compound, symmetry, system, observed, functional, remark, result
"MgO/BeO superlattice (rock salt, (001) orientation)", -, "alternating 7 and 1 cation layers, zero stress, space group P21, pseudocubic axes with a ≤ b", -, PBEsol, not checked against measurements; functionals give different space groups, unit-cell dimension a 4.220 Å; b lattice parameter 4.225 Å; unit-cell dimension c 4.118 Å; volume per formula unit 18.35 Å3; maximum deviation of the cell angles from 90° 0.4 °
"ZrO2:Y (Pca2₁, 6.25% cation-site substitution, 1.56% of O sites vacant for charge balance)", -, "(111) thin film under -3% biaxial strain, one quasirandom Zr30Y2O63 supercell", -, r2SCAN+rVV10, not checked against measurements, a-axis length 5.207 Å; unit-cell parameter b 5.031 Å; cell length c 5.081 Å
random hcp Ru0.75Re0.25 alloy, -, -, -, r²SCAN, -, cell parameter a 2.723 Å; lattice constant c 4.292 Å; mean first-neighbor Re-Re distance 2.701 Å; average Re-Ru bond length 2.691 Å; mean first-neighbor Ru-Ru distance 2.691 Å
rock salt-type GaN:Sc (41.7% of cations), -, "no applied stress, one SQS realization with cell contents Ga28Sc20N48", -, r²SCAN, -, a-axis length 4.349 Å
wurtzite GaN co-doped with Be (12.5% of cation sites) and Si (12.5% of cation sites), -, "no applied stress, one SQS realization with cell contents Ga36Be6Si6N48", -, r2SCAN+rVV10, not checked against measurements, a-axis length 3.104 Å; cell length c 5.058 Å
"polar orthorhombic ZrO2 containing Ce on 12.5% of the cation sites in a planar arrangement, adjacent cation planes normal to the b axis being filled in turn", -, "Zr28Ce4O64 periodic cell, no epitaxial constraint, relaxed lattice", -, HSE06, not checked against measurements, a-axis length 5.301 Å; unit-cell parameter b 5.108 Å; cell length c 5.138 Å
"Hf0.5Zr0.5O2:Zn (Pca2₁, 3.12% cation-site substitution, 1.56% of O sites vacant for charge balance)", -, "no applied stress, one SQS realization with cell contents Zr16Hf15ZnO63", -, HSE06, not checked against measurements, a-axis length 5.251 Å; unit-cell parameter b 5.045 Å; cell length c 5.084 Å
planar-constrained hexagonal h-GaN with 25% of the cations replaced by Zn and 25% by Hf, -, "no applied stress, one SQS realization with cell contents Ga24Zn12Hf12N48", -, PBEsol, not checked against measurements, a-axis length 3.445 Å; cell length c 4.645 Å
Pca2₁ HfO2 with La on 6.25% and W on 3.12% of the cation sites, -, "no applied stress, one SQS realization with cell contents Hf29La2WO64", -, r²SCAN, not checked against measurements, a-axis length 5.283 Å; unit-cell parameter b 5.074 Å; cell length c 5.098 Å
BaPtSb, No. 187, -, "a = 4.535, c = 4.884 Å (ordered AlB2 type)", RPBE, "without dispersion, so weakly bound layers or chains may lie too far apart", unit cell dimension a 4.645 Å; cell length c 5.018 Å
a (001) superlattice of perovskite SrTiO3 and SrSnO3, -, "1 and 1 cation planes in turn, stress-free, space group P1, pseudocubic axes a ≤ b", -, LDA, not checked against measurements; its symmetry isn't settled, unit-cell dimension a 3.906 Å; b lattice parameter 3.919 Å; unit-cell dimension c 3.958 Å; volume per formula unit 60.60 Å3; mean octahedron–anion–octahedron bond angle 164.4 °; maximum deviation of the cell angles from 90° 0.3 °
zinc blende Al0.67Sc0.33N with In on 8.33% of the cation sites, -, "stress-free, one quasi-random Al28Sc16In4N48 cell", -, LDA, not checked against measurements, a-axis length 4.542 Å
wurtzite AlN co-doped with Be (12.5% of cation sites) and Si (12.5% of cation sites), -, "no applied stress, one SQS realization with cell contents Al36Be6Si6N48", -, PBEsol, not checked against measurements, a-axis length 3.061 Å; cell length c 4.907 Å
B3-type GaN with cation-site occupancies of 12.5% Mg and 12.5% Hf, -, "no applied stress, one SQS realization with cell contents Ga36Mg6Hf6N48", -, r2SCAN+rVV10, not checked against measurements, a-axis length 4.570 Å
anatase TiO2 with 1 Sn for Ti in 16 formula units, -, "stress-free, space group P-4m2, the ideal anatase cell's axes a ≤ b", -, r2SCAN+rVV10, not checked against measurements, unit-cell dimension a 3.784 Å; b lattice parameter 3.784 Å; unit-cell dimension c 9.612 Å; volume per formula unit 34.41 Å3
wurtzite AlN co-doped with Ca (8.33% of cation sites) and Hf (8.33% of cation sites), -, "no applied stress, one SQS realization with cell contents Al40Ca4Hf4N48", -, HSE06, not checked against measurements, a-axis length 3.206 Å; cell length c 5.040 Å
"vacancy-compensated Ca-substituted B1-Al0.67Sc0.33N (dopant cation fraction 12.5%, 4.17% of N sites empty)", -, "no applied stress, one SQS realization with cell contents Al26Sc16Ca6N46", -, PBEsol, not checked against measurements, a-axis length 4.336 Å
BaPb, No. 63, lattice parameters ordered b > a > c, "a = 5.29, b = 12.6, c = 4.78 Å (on the paper's own axes)", RPBE, -, unit cell dimension a 5.465 Å; b-axis lattice constant 13.113 Å; cell length c 4.971 Å
Ti-doped polar orthorhombic ZrO2 (Pca2₁) with Ti on 18.8% of cation sites, -, "no applied stress, one SQS realization with cell contents Zr26Ti6O64", -, HSE06, not checked against measurements, a-axis length 5.328 Å; unit-cell parameter b 4.994 Å; cell length c 5.053 Å
layered hexagonal (held flat) AlN with Mg on 25% of the cation sites and Ta on 12.5% of the cation sites, -, "clamped to the wurtzite phase's (0001) plane at +1% biaxial strain, one quasi-random Al30Mg12Ta6N48 cell", -, PBEsol, not checked against measurements, a-axis length 3.259 Å; cell length c 4.411 Å
"HfO2:La (Pca2₁, 6.25% cation-site substitution, 1.56% of O sites vacant for charge balance)", -, "(001) thin film under +3% biaxial strain, one quasirandom Hf30La2O63 supercell", -, PBEsol, not checked against measurements, a-axis length 5.417 Å; unit-cell parameter b 5.195 Å; cell length c 5.009 Å
anatase polymorph of TiO2, -, "fully relaxed, I41/amd, axes of the ideal anatase cell, a ≤ b", -, r2SCAN+rVV10, -, unit-cell dimension a 3.775 Å; b lattice parameter 3.775 Å; unit-cell dimension c 9.528 Å; volume per formula unit 33.94 Å3
(10-10)-plane 180° domain wall of wz-Al0.583Mg0.278Ta0.139N, -, "zigzag IDB*, single disorder realization, 216 sites", -, r2SCAN+rVV10, -, single-domain lattice constant a 3.237 Å; lattice parameter c of a single domain 5.029 Å
perovskite-structured BaTiO3, -, "(001) film, -3% epitaxial strain, P4mm structure, pseudocubic cell with a ≤ b", -, r2SCAN+rVV10, not checked against measurements, unit-cell dimension a 3.885 Å; b lattice parameter 3.885 Å; unit-cell dimension c 4.205 Å; volume per formula unit 63.48 Å3; mean octahedron–anion–octahedron bond angle 172.0 °
"HfO2:Sr (Pca2₁, 3.12% cation-site substitution, 1.56% of O sites vacant for charge balance)", -, "(001) thin film under -1% biaxial strain, one quasirandom Hf31SrO63 supercell", -, r²SCAN, not checked against measurements, a-axis length 5.207 Å; unit-cell parameter b 4.985 Å; cell length c 5.115 Å
wurtzite AlN with Mg on 37.5% of the cation sites and Mo on 12.5% of the cation sites, -, "stress-free, one quasi-random Al24Mg18Mo6N48 cell", -, r²SCAN, not checked against measurements; an electronic state is unsure, a-axis length 3.267 Å; cell length c 5.026 Å
polar orthorhombic (Pca21) ZrO2 with In on 12.5% of the cation sites and compensating vacancies on 3.12% of the O sites, -, "stress-free, one quasi-random Zr28In4O62 cell", -, PBEsol, not checked against measurements, a-axis length 5.257 Å; unit-cell parameter b 5.072 Å; cell length c 5.098 Å
(21-30)-plane 180° domain wall of wz-Al0.546Sc0.454N, -, "IDB*-type boundary kinked every 2½ cells, advancing by displacement of its kinks, a single 216-site random arrangement", -, r2SCAN+rVV10, -, single-domain lattice constant a 3.328 Å; lattice parameter c of a single domain 4.968 Å
polar orthorhombic (Pca21) HfO2 with Sr on 6.25% of the cation sites and compensating vacancies on 3.12% of the O sites, -, "(001) film at +2% biaxial strain, one quasi-random Hf30Sr2O62 cell", -, LDA, not checked against measurements, a-axis length 5.311 Å; unit-cell parameter b 5.081 Å; cell length c 4.981 Å
"Y-doped polar orthorhombic (Pca2_1) Hf0.5Zr0.5O2 with Y on 6.25% of cation sites, compensating vacancies on 1.56% and uncompensated vacancies on 3.12% of the O sites", -, "no applied stress, one SQS realization with cell contents Hf15Zr15Y2O61", -, HSE06, not checked against measurements, a-axis length 5.265 Å; unit-cell parameter b 5.059 Å; cell length c 5.087 Å
"ZrO2:Tm (Pca2₁, 18.8% cation-site substitution, 4.69% of O sites vacant for charge balance)", -, "no applied stress, one SQS realization with cell contents Zr26Tm6O61", -, PBEsol, not checked against measurements; the polar phase is strongly distorted, a-axis length 5.221 Å; unit-cell parameter b 5.115 Å; cell length c 5.131 Å
rhodium aluminide (RhAl), No. 221, -, a = 2.99 Å (CsCl type), r²SCAN, -, unit cell dimension a 2.979 Å